Simulation summary

## Al4 La1 Nb2 (space group I4/mmm)
SG4 results
remark: doubtful: it includes the strain energy of another functional's geometry
E_f: -0.36 eV per atom

## Ir2 La1 Ta2 (space group I4/mmm)
DFT (LDA) results
E_f: -0.54 eV per atom

## Co2 Si1 (space group Pnma)
DFT-r2SCAN results
remark: doubtful
E_f: -0.34 eV per atom
measured: formation enthalpy = -123 kJ/mol (powder, 298 K, Knudsen effusion mass spectrometry)

## Se5 Zr1 (space group Cmcm)
r2SCAN+D3(BJ)-ATM+SOC results
E_f: -0.80 eV per atom

## Ga5 Sr1 (space group P6/mmm)
r2SCAN+SOC results
remark: doubtful: it includes the strain energy of another functional's geometry
E_f: -0.26 eV per atom

## H1 N1 Sr2 (space group Fd3̄m)
vdW-DF3-opt2 results
E_f: -0.80 eV per atom

## Ir8 Nb3 Ta1 (space group P1)
OFR2 results
remark: doubtful: it includes the strain energy of another functional's geometry
E_f: -0.56 eV per atom

## Ga4 Se3 Te1 (space group P6₃mc)
optB88-vdW results
remark: doubtful: it includes the strain energy of another functional's geometry
E_f: -0.52 eV per atom

## F2 Ni1 S2 Se4 (space group Cm)
r2SCAN+rVV10 results
remark: doubtful: it includes the strain energy of another functional's geometry
E_f: -0.57 eV per atom

## Nb1 Sc1 Si1 (space group P4/nmm)
optB86b-vdW results
remark: doubtful: it includes the strain energy of another functional's geometry
E_f: -0.65 eV per atom

## BaLaNSe (space group Pca21)
PET-OMat-S (machine-learned potential) results
E_f: -1.61 eV per atom

## Ba1 Cd1 Pb1 Sr1 Te4 (space group P1̄)
DFT-r2SCAN results
E_f: -1.19 eV per atom

## Ag1 In1 La4 (space group P4/mmm)
DFT-PBEsol results
E_f: -0.23 eV per atom

## Cs2NaLaBr4Cl2 (space group I4/mmm)
DFT-PBEsol results
E_f: -2.05 eV per atom

## Al1 Au2 La2 (space group P4/mbm)
DFT-r2SCAN results
E_f: -0.77 eV per atom

## C1 Mo2 (space group P3̄1m)
DFT-HSE06 results
remark: doubtful: it includes the strain energy of another functional's geometry
E_f: -0.13 eV per atom
measured: C1 Mo2 (phase not stated): formation enthalpy = -10.9 kcal/mol, or -0.158 eV/atom (298 K)